Si (P-3m1): calculated and measured properties

Volume: calculated: r2SCAN meta-GGA 20.05 Å³/atom | measured: 23.58 Å³/atom (diffraction)